Simulation summary

MnGeO3 [Cmcm] / MGGAC (remark: not the ground state) / largest spin moment on one atom: 4.578 μB; vs experiment: MnGeO3 (orthorhombic, Pbca): ordered moment = 4.37 μB (for Mn, 1.1 K, Mn I site)
L21 Fe2MnSi / PBEsol+SOC / largest spin moment on one atom: 2.428 μB / largest orbital moment on one atom, in size: 0.014 μB
K2NiF4-type NiLa2O4 / HISS / largest spin moment on one atom: 1.683 μB; vs experiment: NiLa2O4 (phase not stated): ordered moment = 1.68 μB (for Ni, neutron diffraction)
Fe-langasite Fe3Sr3Si2SbO14, spins parallel / LDA+U / largest spin moment on one atom: 3.693 μB; vs experiment: Fe3Sr3Si2SbO14 (P321): ordered moment = 4.31 μB (for Fe, 1.8 K, neutron powder diffraction)
Cu3CaO4 [Cmmm] / r²SCAN / largest spin moment on one atom: 0.573 μB
beta-MnB, spins parallel / DFT-LDA / largest spin moment on one atom: 1.600 μB
MnHgNa2Cl6 [R3], spins ferromagnetic / v2-sregTM / largest spin moment on one atom: 4.443 μB
NbCrBa2O6 [Fm-3m], -0.8% uniaxial strain along [111] / r²SCAN+rVV10 (remark: not the ground state) / largest spin moment on one atom: 2.751 μB
GeCu2O4 [C2/c], -1% biaxial strain in the (110) plane / GGA-PBEsol (remark: doubtful: it relaxed to a cell whose proportions differ from the given one's by over 8%) / largest spin moment on one atom: 0.553 μB / energy relative to the unstrained cell: 1.235 meV/atom / mean in-plane stress, positive in tension: -1.496 GPa; vs experiment: unstrained GeCu2O4 (I41/amd): ordered moment = 0.89 μB (for Cu, 2 K, neutron powder diffraction)
CrB2 [Cmmm], spins up-up-down-down / r²SCAN / largest spin moment on one atom: 1.984 μB; vs experiment: CrB2 (hexagonal C32 (AlB2-type), P6/mmm): ordered moment = 0.5 μB (single crystal, for Cr, neutron scattering)
BaFeS2O8 [P-3m1], +1.5% uniaxial strain along [0001] / GGA-PBEsol / largest spin moment on one atom: 3.496 μB / energy relative to the unstrained cell: 0.572 meV/atom / uniaxial stress, positive in tension: 0.861 GPa
Nb2MnSe6 [C2/m] / HISS (remark: not the ground state) / largest spin moment on one atom: 3.871 μB
FeBaSO6 [P312] / rSCAN / largest spin moment on one atom: 1.794 μB
MnLi2Cl4 [I-42m], +2.4% biaxial strain in the (001) plane / r²SCAN / largest spin moment on one atom: 4.277 μB
Cs4IrS4 [C2/m] / HLE17 (remark: not the ground state) / largest spin moment on one atom: 1.437 μB
MnSn2Te4 [C2/m], spins parallel / HSE / largest spin moment on one atom: 4.204 μB